- alpha-CdSO4, +3% biaxial strain in the (100) plane: HSE06@PBE theoretical bandgap 4.85 eV
- Hf5C5O2 in No. 12: DFT-PBEsol theoretical bandgap 0.00 eV
- Sr3HfTi2O9 in No. 123, -0.8% biaxial strain in the (110) plane: DFT-r2SCAN theoretical bandgap 2.26 eV
- SbNbO4 in No. 33, -1% biaxial strain in the (001) plane: DFT-r2SCAN theoretical bandgap 2.90 eV [experimental value: unstrained SbNbO4 (Pna21): band gap = 3.1 eV (powder, diffuse reflectance)]